Simulation summary

SCAN predicts that P_Ge (site 1 of 5) in Sn2Ge5Si (P3m1) (dopant: P, 20%) has a density of states within about 0.4 eV of the Fermi level of 0.343 states/eV per atom.

GGA-PBE predicts that orthorhombic PtSi (Pnma) has a density of states within about 0.4 eV of the Fermi level of 0.249 states/eV per atom.

r²SCAN gives Cl_Te (site 3 of 3) in a sheet of Sb4Se3Te3 (sublattice concentration 1/6) (remark: doubtful) a work function of 4.41 eV.

GGA-PBEsol gives v_As[0] (next to 4 Al) in GaAl4As5 (Imm2) (30-atom simulation cell) a mean outward shift of the defect site's first shell of neighbours of -0.295 Å and a largest shift of a host atom of 0.421 Å.

SevenNet-0 (machine-learned potential) predicts that the (10-11) Ba2P surface (R-3m) (film 15.6 angstroms in thickness) has a surface energy of 0.33 J/m².

SevenNet-l3i5 (machine-learned potential) predicts that V4Co2Ni2SiGe3 (Fmm2) has a formation energy of -0.32 eV per atom.

PET-MAD-S 1.6 (machine-learned potential) predicts that TaMoN (P4/nmm) has a volume of 12.4 Å³ per atom. As measured, TaMoN (P4/nmm) has a volume of 12.34 Å³/atom (diffraction).

r²SCAN predicts that Zn substituting for Ga (site 2 of 2) in In3Ga2AlP6 (Cm) (1 in 6) has a lattice constant a of 13.37 Å, a lattice constant b of 4.013 Å, a lattice constant c of 11.34 Å, a mean distance from the doped site to its 4 nearest neighbours of 2.405 Å and a change in volume per atom of -0.198 %.

r²SCAN gives v_Si[0] (site 1 of 3) in HfSiC2 (P3m1) (36-atom simulation cell, with respect to the elemental phases) a formation energy of 6.69 eV.

r2SCAN+D3(BJ) predicts that the (1 1 0) fluorite cadmium fluoride surface (Fm-3m) (film 9.5 angstroms in thickness) has a surface energy of 0.82 J/m².

SevenNet-l3i5 (machine-learned potential) gives Mo6C5 (C2/m) (remark: without LO-TO splitting) a highest zone-center phonon frequency of 613 cm⁻¹.

RPBE gives the (100) surface of Mn2FeSn (Ama2) (6.3 Å film) a net magnetic moment of 2.18 μB per atom.

GGA-PBEsol predicts that TaNb5N10 (Cm) has a formation energy of -1.04 eV per atom.

PET-MAD-S 1.6+D3(BJ) (machine-learned potential) gives the (010) surface of InGa5As6 (Cm) (6.2 Å film) a surface energy of 0.84 J/m².

WC gives SiGe3 (P-4m2) a shear modulus (Hill average) of 49.35 GPa, a Young's modulus (Hill average) of 120.9 GPa, an energy of mixing from Si and Ge in the Fd-3m structure of 12.56 meV/atom, a Poisson's ratio (Hill average) of 0.225, a longitudinal speed of sound in a polycrystal of 5.543 km/s and a transverse speed of sound in a polycrystal of 3.303 km/s.

GGA-PBEsol predicts that v_N[0] in HfZrCN (P3m1) (36-atom simulation cell) has a mean outward shift of the defect site's first shell of neighbours of 0.070 Å and a largest shift of a host atom of 0.117 Å.

GGA-PBEsol gives the (0 1 0) orthorhombic palladium monogermanide surface (film 3.6 angstroms in thickness) a surface energy of 1.14 J/m².

rev-vdW-DF2 gives a (001)-cut slab of Ba2SnO4 (barium orthostannate) (~13 Å thick) an electron affinity of 1.68 eV.

SevenNet-l3i5 (machine-learned potential) gives the (100) surface of VS2 (P42/mnm) (14.2 Å film) a surface energy of -0.03 J/m².

GGA-PBEsol predicts that the (0 0 1) Mg2ZnO3 surface (Immm) (film 13.6 angstroms in thickness) has a calculated smallest direct gap of 1.395 eV.

PW91 predicts that the (11-20) NbMoN2 surface (P-6m2) (film 5.9 angstroms in thickness) (remark: doubtful: it includes the strain energy of another functional's geometry) has a surface energy of 1.82 J/m².

PBE+D3 gives Pb_Ga in In2GaP2Sb (P3m1) (sublattice concentration 1/4) (remark: doubtful) a net spin moment of the cell of 0.407 μB and a largest spin moment on one atom of 0.092 μB.

MACE-MPA-0 (machine-learned potential) gives the (11-20) Ni3Cu3Al2 surface (R-3m) (film 4.1 angstroms in thickness) a surface energy of 1.62 J/m².

GGA-PBE gives the (010) surface of Pt3Ge (C2/m) (7.8 Å film) a density of states within about 0.2 eV of the Fermi level of 0.729 states/eV per atom.